Calculated properties

CaF2-type PtGa2 was studied in DFT-PBEsol, where its formation energy equals -0.56 eV/atom.
Within DFT-PBEsol, Ni8SiGe7 (space group Pm) (+2.4% biaxial strain in the (001) plane, other dimensions held) is found to have an energy relative to the unstrained cell of 16.01 meV/atom and a mean in-plane stress, positive in tension of 8.031 GPa.
ordered Mg0.5Zn0.5Se (space group R3m) was studied in PET-OMat-S+D3(BJ) (machine-learned potential), where its volume equals 24.3 Å³/atom.
Within MACE-MPA-0 (machine-learned potential), Cu2CrSnS4 (space group I-42m) (remark: doubtful: it relaxed to a cell whose proportions differ from the given one's by over 8%) is found to have a lowest optical phonon at the zone centre (negative if imaginary) of 61.60 cm⁻¹.
Within MS2, YSc3AlN5 (space group Cm) is found to have a volume of 11.5 Å³/atom.
Within DFT-r2SCAN, TiWO5 (space group Amm2) (under uniaxial strain of +1.5% in the [001] direction) is found to have a volume of 13.0 Å³/atom.
Within DFT-r2SCAN, copper silver sulfide (space group Cmcm) (+2.4% uniaxial deformation along [100], cell otherwise fixed) is found to have an energy relative to the unstrained cell of 3.539 meV/atom and a uniaxial stress, positive in tension of 2.758 GPa.
ordered Hf0.25Zr0.75O2 (space group I-42m) (under uniaxial strain of +1.5% in the [110] direction) was studied in PET-OMat-S (machine-learned potential), where its energy relative to the unstrained cell equals 1.701 meV/atom and its uniaxial stress, positive in tension equals 3.136 GPa.
Within PBEsol+D3, aluminium nitride (under uniaxial strain of +0.8% in the [0001] direction) is found to have a volume of 10.5 Å³/atom. Experiment gives unstrained AlN (P63mc) a volume of 10.43 Å³/atom (diffraction).
Si3C (space group R3m) (under uniaxial strain of -1.5% in the [1-100] direction) was studied in MACE-MPA-0 (machine-learned potential), where its energy relative to the unstrained cell equals 0.809 meV/atom and its uniaxial stress, positive in tension equals -1.109 GPa.
Within GFN1-xTB (tight binding), LiAg3Cl4 (space group P-43m) is found to have a shear modulus (Hill average) of 5.12 GPa, a Young's modulus (Hill average) of 14.70 GPa, an elastic constant C11 of 41.62 GPa, an elastic constant C12 of 35.57 GPa and an elastic constant C44 of 7.28 GPa.
A 2D sheet of MoSSe (biaxial strain ε∥ = +2%) was studied in HSE06@PBE, where its calculated smallest direct gap equals 1.817 eV.
SbB2N3 (space group R-3c) was studied in vdW-DF2 (remark: doubtful: it relaxed to a cell whose proportions differ from the given one's by over 8%), where its volume equals 13.2 Å³/atom.
Within PET-OMAD-S (machine-learned potential), ordered Ga0.875Al0.125Sb (space group P3m1) is found to have a lowest optical phonon at the zone centre (negative if imaginary) of 21.82 cm⁻¹.
ordered Ta0.25Nb0.75As0.5Sb0.5 (space group Cm) was studied in MACE-MPA-0 (machine-learned potential), where its lowest optical phonon at the zone centre (negative if imaginary) equals 88.09 cm⁻¹.
ordered MgS0.25Se0.25Te0.5 (space group Imm2) was studied in DFT-PBE, where its density equals 4.140 g/cm³, its mean distance to the nearest neighbour equals 2.704 Å, its lattice constant a equals 5.703 Å, its lattice constant b equals 5.706 Å and its lattice constant c equals 22.85 Å.
Within PW91, PdPt3 (space group R-3m) (using the PdNi3 cell parameters) is found to have a density of states within about 0.2 eV of the Fermi level of 1.171 states/eV per atom and a mean Fermi velocity of 5.327 10⁵ m/s.
Within PW91, FeNiO2 (space group Fd-3m) (remark: not the ground state) is found to have a density of states within about 0.4 eV of the Fermi level of 1.441 states/eV per atom, a spin polarisation near the Fermi level of -38.47 % and a largest spin moment on one atom of 3.322 μB.
NaLiTaNbO6 (space group C2) (-1% uniaxial strain along [001]) was studied in HSE06@PBE, where its calculated band gap equals 5.84 eV.
Within DFT-r2SCAN, Mg4As2O9 (space group P-3) (67% unlike-species pairs, P-3 ordering) is found to have an electron effective mass of 0.39 m_e.
ordered Cd0.5Zn0.5Te (space group R3m) (under an applied pressure of 2 GPa) was studied in PBE0@PBE, where its calculated smallest direct gap equals 2.200 eV.
Within DFT-r2SCAN, Ti5SnC6 (space group C2/m) is found to have a density of states within about 0.4 eV of the Fermi level of 0.177 states/eV per atom.
A 2D sheet of stannic selenide was studied in DFT-r2SCAN, where its mean distance to the nearest neighbour equals 2.717 Å, its height between the outermost atoms equals 3.149 Å, its lattice constant a equals 3.836 Å and its mean distance from the Se site to its 3 nearest neighbours equals 2.717 Å.
Within MS2, ordered Ge0.5Si0.5O2 (space group I-4) is found to have a calculated smallest direct gap of 5.280 eV.